First-principles data

Within r2SCAN+U, LiCuO2 [P63/m] is found to have a total magnetic moment per atom of 0.0 μB/atom.

Experiment gives VSi2 (P6422) a volume of 12.82 Å³/atom (diffraction). VSi2 (vanadium disilicide) [Fddd] was studied in r2SCAN meta-GGA, where its mean atomic volume equals 12 A^3/atom.

Within r2SCAN meta-GGA, PdP3 (palladium triphosphide) [Im-3] is found to have a mean atomic volume of 17 A^3/atom.

Within r2SCAN meta-GGA, CsZn2SiAs3 [P4_2/mmc] is found to have a formation enthalpy of -0.4 eV atom⁻¹.